1. BeZnSeTe [Pmm2], +2.4% biaxial strain in the (100) plane: GW (G0W0@PBE) calculated minimum direct energy gap 2.090 eV
2. trigonal Sn2S3Se [P3m1]: LDA calculated minimum direct energy gap 0.850 eV
3. β-MgCl2: MS2 calculated minimum direct energy gap 6.312 eV; vs experiment: MgCl2 (R-3m): band gap = 7.5 eV (estimated from Cl K X-ray emission and absorption spectra)
4. rhombohedral YRbS2 [R-3m], biaxially strained by +2% in the (11-20) plane, cell otherwise fixed: HSE06@PBE calculated minimum direct energy gap 4.096 eV
5. beta-GaS [P63/mmc], biaxially strained by -2.25% in the (0001) plane, cell otherwise fixed: GW (G0W0@PBE) calculated minimum direct energy gap 3.290 eV; vs experiment: unstrained GaS (hexagonal, P63/mmc): smallest direct gap = 3.05 eV
6. monoclinic AlGa3InY3N8 [Pm], uniaxial [001] strain of +3%: GGA-PBE calculated minimum direct energy gap 1.576 eV
7. orthorhombic TiK2O3 [Immm]: PBE+U calculated minimum direct energy gap 1.705 eV
8. trigonal Cd3MgS2Se2 [P3m1], constrained to the MgZn3S2Se2 lattice: PBE+D3(BJ) calculated minimum direct energy gap 1.262 eV
9. ScZnAlO4 [R3m], -1% biaxial strain in the (0001) plane: HSE06 calculated minimum direct energy gap 5.101 eV
10. rhombohedral TaCu3Te3Se [R3m], -2.4% (10-10) biaxial strain: r²SCAN calculated minimum direct energy gap 1.565 eV
11. trigonal Ga3InS4 [P3m1]: LDA calculated minimum direct energy gap 1.060 eV
12. monoclinic Mg2SiGeO6 [Cm]: AM05 calculated minimum direct energy gap 3.399 eV
13. rhombohedral AlYO3 [R3m], constrained to the ScAlO3 lattice: r²SCAN calculated minimum direct energy gap 4.414 eV
14. trigonal Cd2MgO3 [P-3m1], +1% (0001) biaxial strain: GLLB-SC calculated minimum direct energy gap 1.935 eV
15. monoclinic Cu5Li3O4 [C2], constrained to the In3Cu5O4 lattice: HSE06 (remark: doubtful: a control may not isolate what it is meant to, or may not be quite as described) calculated minimum direct energy gap 2.792 eV
16. MoTe2, free-standing 2D crystal, under an in-plane biaxial strain of +3%: GGA-PBE calculated minimum direct energy gap 0.863 eV
17. KTlAl2F8 [Cmmm], +1% biaxial strain in the (001) plane: HSE06@PBE calculated minimum direct energy gap 7.240 eV
18. Li2PdO2 [Immm]: HSEsol calculated minimum direct energy gap 3.639 eV
19. hexagonal Al2BN3 [P63mc]: HSE06@PBE calculated minimum direct energy gap 5.942 eV
20. cubic SiGe7 [P-43m]: GFN1-xTB (tight binding) calculated minimum direct energy gap 0.194 eV
21. orthorhombic BiAuF4 [Cmmm]: r²SCAN calculated minimum direct energy gap 0.831 eV
22. monoclinic Zn3Hg5S4Se4 [Cm]: HSE06+D3(BJ) calculated minimum direct energy gap 0.649 eV
23. Ba2InNbO6 [Amm2]: HSE06@PBE calculated minimum direct energy gap 4.710 eV
24. tetragonal TiO2 [P42/nmc], 4 GPa: HSE06 calculated minimum direct energy gap 4.027 eV; vs experiment: TiO2 (anatase, I41/amd) at ambient pressure: smallest direct gap = 3.5 eV